## trigonal KTlS in P3m1
r²SCAN results
calculated smallest direct gap: 1.994 eV

## monoclinic In₂Al₃P₄Sb in Cm
GW (G0W0 from HSE06) results
calculated smallest direct gap: 2.274 eV

## ZrSnSSe3 in P3m1, at 2 GPa
r²SCAN+D3(BJ)-ATM results
calculated smallest direct gap: 1.244 eV

## orthorhombic InGaAl₂Sb₄ in Pmm2
vdW-DF-cx results
calculated smallest direct gap: 0.453 eV

## ZnTiO3 in P-1, +2% biaxial strain in the (001) plane, other dimensions held
r²SCAN results
calculated smallest direct gap: 3.688 eV
experimental value: unstrained ZnTiO3 (R-3): band gap = 3.1 eV

## tetragonal AgScGeS₄ in I4̄
SOGGA results
remark: doubtful: it relaxed to a cell whose proportions differ from the given one's by over 8%
calculated smallest direct gap: 1.883 eV

## MoSnO4 in P213, +1.5% biaxial strain in the (001) plane
r²SCAN+SOC results
calculated smallest direct gap: 3.216 eV

## monoclinic magnesium orthotitanate in C2/m
Hartree-Fock+SOC results
calculated smallest direct gap: 13.54 eV

## orthorhombic Rb₂TlI₃ in Immm, +1.5% (001) biaxial strain, out-of-plane dimension fixed
GW (G0W0 from HSE06) results
calculated smallest direct gap: 5.590 eV

## tetragonal potassium metagallate in I4̄2d
WC results
calculated smallest direct gap: 3.034 eV

## tetragonal RbNaLi₂Se₂ in P4mm
DD-PBE0 results
calculated smallest direct gap: 3.506 eV

## K3LuV2O8 in P-3m1
DD-r²SCANH results
calculated smallest direct gap: 6.725 eV

## Fr2CuAgO4 in Amm2
DD-r²SCANH results
calculated smallest direct gap: 4.250 eV

## Ga2PSb in R3m
HSE results
calculated smallest direct gap: 0.188 eV

## Sr2BiNbO6 in R-3
MN12-SX results
calculated smallest direct gap: 3.301 eV

## delafossite CuAlO2 in R-3m, -1% biaxial strain in the (11-20) plane
HSE results
calculated smallest direct gap: 3.984 eV

## Sc2GaN3 in I4/mmm, -1% biaxial strain in the (001) plane
r²SCAN results
calculated smallest direct gap: 0.871 eV

## B-tantalum pentoxide in C2/c, -1.5% (001) biaxial strain, out-of-plane dimension fixed
HSE results
calculated smallest direct gap: 5.089 eV
experimental value: unstrained Ta2O5 (Amm2): band gap = 4.0 eV (powder, diffuse reflectance)

## SrAcInO4 in I4mm
HSE results
calculated smallest direct gap: 4.917 eV

## tetragonal RbNaCa₂AsSb in P4mm
HISS+SOC results
calculated smallest direct gap: 1.607 eV

## rhombohedral Zn₂TiPbO₆ in R3
HSE results
calculated smallest direct gap: 3.492 eV

## shcherbinaite (vanadium pentoxide)
DD-RSH-CAM results
calculated smallest direct gap: 4.732 eV
experimental value: smallest direct gap = 2.3 eV (powder, diffuse reflectance)

## tetragonal carbon dioxide in I4̄m2
GGA-PBEsol results
calculated smallest direct gap: 8.070 eV

## MgSnP2 in I-42d
r²SCAN results
calculated smallest direct gap: 1.774 eV

## Ga3AlN4 in Amm2, +3% uniaxial strain along [001]
HSE results
calculated smallest direct gap: 3.371 eV
experimental value: Ga3AlN4 (alloy, P63mc): band gap = 3.95 eV (film, 106 nm, 300 K, spectroscopic ellipsometry)

## monoclinic In₂Al₄AsP₃Sb₂ in C2
revPBE0 results
calculated smallest direct gap: 1.863 eV

## monoclinic strontium pyrophosphate in C2/m, under +3.38% shear between [001] and [010]
HSE results
calculated smallest direct gap: 7.008 eV

## rhombohedral RbInO₂ in R3m, in the KInO₂ lattice
optB86b-vdW results
calculated smallest direct gap: 2.658 eV

## tetragonal CuIn₃Sb₂Te₂ in P4̄m2, -2% axial strain in the [100] direction
HISS results
calculated smallest direct gap: 0.857 eV
energy relative to the unstrained cell: 2.794 meV/atom
uniaxial stress, positive in tension: -1.396 GPa

## tetragonal Rb₂AuH₅ in I4mm, +3.6% (001) biaxial strain, out-of-plane dimension fixed
r²SCAN results
calculated smallest direct gap: 1.984 eV

## rhombohedral CsIrSe₂ in R3m
HSE results
calculated smallest direct gap: 2.182 eV

## trigonal CaMg₂SbAs in P3m1
HSE results
calculated smallest direct gap: 1.672 eV